First-principles data

With DFT-r2SCAN, we obtain for Ga3BN4 (Pmn21) a V/N of 9.8 Å³/atom.
Experiment gives Na3AlF6 (P21/c) a volume of 11.75 Å³/atom (diffraction). Calculations on monoclinic Na3AlF6 (sodium hexafluoroaluminate) (P2_1/c) with DFT-r2SCAN yield a V/N of 11.5 Å³/atom.
Calculations on hexagonal TiAuAl (P6_3/mmc) with DFT-r2SCAN yield a V/N of 16.4 Å³/atom.
With DFT-r2SCAN, we obtain for monoclinic Pd(HF2)F4 (C2/m) a V/N of 12.5 Å³/atom.